With LDA, we obtain for a nanosheet of SnBiSbTe4 a calculated width of the largest electronic gap close to E_F of 0.662 eV and a calculated gap between the highest occupied and lowest unoccupied levels of 0.662 eV.
With HSE06, we obtain for Zn_Ag in Ag2HgGeSe2Te2 (C2) (site fraction 1/8) a calculated width of the largest electronic gap close to E_F of 0.263 eV and a calculated gap between the highest occupied and lowest unoccupied levels of 0.000 eV.
With r²SCAN-L, we obtain for neutral Va_Ta in Ta2VO6 (C2/m) (36-atom host supercell) (remark: doubtful) a calculated width of the largest electronic gap close to E_F of 1.712 eV.
With DD-r²SCANH, we obtain for O_F in RbAgPtF6 (P312) (16.7% O doping) (remark: doubtful) a calculated width of the largest electronic gap close to E_F of 5.578 eV.
Calculations on Sn2Ge2AsO7 (Cm) (dopants on mutually distant sites) with HSE06 yield a calculated width of the largest electronic gap close to E_F of 0.911 eV, a calculated gap between the highest occupied and lowest unoccupied levels of 0.911 eV, a total spin magnetic moment of the cell of 2 μ_B and a maximum local spin moment of 0.482 μ_B.
With r²SCAN0, we obtain for Ba2MgSi2O7 (P-421m) a calculated width of the largest electronic gap close to E_F of 7.301 eV and a calculated gap between the highest occupied and lowest unoccupied levels of 7.301 eV. Experimentally, Ba2MgSi2O7 (phase not stated) has a band gap of 7.44 eV (approximate, host of Eu-doped phosphor, photoluminescence excitation).
With PBEsol0, we obtain for S_O in ferroelectric LiTaO3 (R3c) (site fraction 1/24) a calculated width of the largest electronic gap close to E_F of 4.290 eV and a calculated gap between the highest occupied and lowest unoccupied levels of 4.290 eV. As measured, undoped LiTaO3 (R3c) has a band gap of 4.8 eV.
With HSE06, we obtain for a neutral Ar interstitial in Na3PuO4 (Fmmm) (32-atom cell) a calculated width of the largest electronic gap close to E_F of 1.113 eV, a calculated gap between the highest occupied and lowest unoccupied levels of 0.679 eV, a total spin magnetic moment of the cell of 12 μ_B and a maximum local spin moment of 2.828 μ_B.
With PBEsol, we obtain for As_Si (site 1 of 3) in ZrTi2Pt3Si3 (P3m1) (site fraction 1/12) a calculated width of the largest electronic gap close to E_F of 1.036 eV and a calculated gap between the highest occupied and lowest unoccupied levels of 0.000 eV.
With r2SCAN, we obtain for a neutral Mn-on-Ti antisite in TiMnO4 (P2/c) (24-atom cell) (remark: not the ground state) a calculated width of the largest electronic gap close to E_F of 0.967 eV and a calculated gap between the highest occupied and lowest unoccupied levels of 0.967 eV.
Calculations on Pb3S2Se (P4/mmm) with HSE06 yield a calculated width of the largest electronic gap close to E_F of 0.775 eV and a calculated gap between the highest occupied and lowest unoccupied levels of 0.775 eV.
Calculations on O substituting for F (2-fold site) in LiTl4F5 (I4/m) (1 in 15) with HSE03 yield a calculated width of the largest electronic gap close to E_F of 2.696 eV and a calculated gap between the highest occupied and lowest unoccupied levels of 0.000 eV.
With HSE06, we obtain for Eu substituting for K in KNbO3 (P4mm) (1 in 6) (remark: doubtful: the cell isn't fully relaxed) a calculated width of the largest electronic gap close to E_F of 2.200 eV, a calculated gap between the highest occupied and lowest unoccupied levels of 0.000 eV, a total spin magnetic moment of the cell of 6.75 μ_B and a maximum local spin moment of 6.848 μ_B.
With DD-PBE0, we obtain for neutral v_Y in YLuSc2O6 (R3) (40-atom host supercell) a calculated width of the largest electronic gap close to E_F of 4.037 eV, a calculated gap between the highest occupied and lowest unoccupied levels of 2.532 eV, a total spin magnetic moment of the cell of 3 μ_B and a maximum local spin moment of 0.733 μ_B.
With r2SCAN, we obtain for Sn_Hf in Hf2CN4 (P-3m1) (site fraction 1/8) a calculated width of the largest electronic gap close to E_F of 2.063 eV and a calculated gap between the highest occupied and lowest unoccupied levels of 2.063 eV.
Calculations on Nb_Lu in M-type LuTaO4 (site fraction 1/4) with HSE12 yield a calculated width of the largest electronic gap close to E_F of 3.065 eV, a calculated gap between the highest occupied and lowest unoccupied levels of 2.258 eV, a total spin magnetic moment of the cell of 2 μ_B and a maximum local spin moment of 1.537 μ_B.
Calculations on S_O (site 2 of 8) in HfTi2VO8 (Cm) (site fraction 1/32) with r²SCANh (remark: doubtful) yield a calculated width of the largest electronic gap close to E_F of 2.086 eV.
With HSE06, we obtain for B_Ga (next to 1 As and 3 P) in InGa3P3As (Amm2) (site fraction 1/12) a calculated width of the largest electronic gap close to E_F of 1.619 eV and a calculated gap between the highest occupied and lowest unoccupied levels of 1.619 eV.
Calculations on CdZn5Te6 (P3m1) with LDA yield a calculated width of the largest electronic gap close to E_F of 0.814 eV and a calculated gap between the highest occupied and lowest unoccupied levels of 0.814 eV.
With TASK, we obtain for SrTaNO2 (I4cm) a calculated width of the largest electronic gap close to E_F of 2.400 eV and a calculated gap between the highest occupied and lowest unoccupied levels of 2.400 eV. Measurements on SrTaNO2 (tetragonal perovskite, I4/mcm) find a band gap of 2.1 eV (powder, diffuse reflectance).
Calculations on neutral v_O (site 1 of 2) in NaCoNi2O6 (C2/m) (30-atom host supercell) with r²SCAN50 yield a calculated width of the largest electronic gap close to E_F of 3.316 eV and a calculated gap between the highest occupied and lowest unoccupied levels of 3.316 eV.
With optB88-vdW, we obtain for CuInSiO4 (Imma) a calculated width of the largest electronic gap close to E_F of 0.300 eV and a calculated gap between the highest occupied and lowest unoccupied levels of 0.300 eV.
Calculations on neutral S_Ge in GeSH2 (Cm) (36-atom host supercell) with r²SCAN0 (remark: doubtful) yield a calculated width of the largest electronic gap close to E_F of 2.271 eV.
With HSE06, we obtain for Ca_Lu in LuScCu2O2Se2 (P4mm) (site fraction 1/4) a calculated width of the largest electronic gap close to E_F of 2.131 eV and a calculated gap between the highest occupied and lowest unoccupied levels of 0.000 eV.
Calculations on Ir substituting for Ru in Mg2RuH4 (Cmcm) (1 in 8) with HLE16 yield a calculated width of the largest electronic gap close to E_F of 0.771 eV and a calculated gap between the highest occupied and lowest unoccupied levels of 0.000 eV.
With HSE06, we obtain for Ge6SSe4Te (P3m1) a calculated width of the largest electronic gap close to E_F of 0.484 eV and a calculated gap between the highest occupied and lowest unoccupied levels of 0.484 eV.
With r²SCAN+rVV10, we obtain for HHgOF (P212121) a calculated width of the largest electronic gap close to E_F of 1.560 eV and a calculated gap between the highest occupied and lowest unoccupied levels of 1.560 eV.
With DD-r²SCANH, we obtain for a neutral Si vacancy in HfGe2SiO8 (Pm) (48-atom cell) (remark: doubtful) a calculated width of the largest electronic gap close to E_F of 3.003 eV.
Calculations on HgZn4S3Se2 (Imm2) with PBE0-1/3+SOC yield a calculated width of the largest electronic gap close to E_F of 3.187 eV and a calculated gap between the highest occupied and lowest unoccupied levels of 3.187 eV.
Calculations on Se_Si in orthorhombic BeSiN2 (site fraction 1/8) with HISS yield a calculated width of the largest electronic gap close to E_F of 4.848 eV and a calculated gap between the highest occupied and lowest unoccupied levels of 4.848 eV.
Calculations on Ca_Mg in MgHfN2 (I41/amd) (10% Ca doping) with HSE06 yield a calculated width of the largest electronic gap close to E_F of 1.710 eV and a calculated gap between the highest occupied and lowest unoccupied levels of 1.710 eV.
With HSE06, we obtain for N_O in Zn2BiSbO6 (R-3) (site fraction 1/18) (remark: doubtful: the run may have ended in a false, metastable or unconverged electronic or spin state) a calculated width of the largest electronic gap close to E_F of 2.419 eV, a calculated gap between the highest occupied and lowest unoccupied levels of 0.000 eV, a total spin magnetic moment of the cell of 0.000 μ_B and a maximum local spin moment of 0.000 μ_B.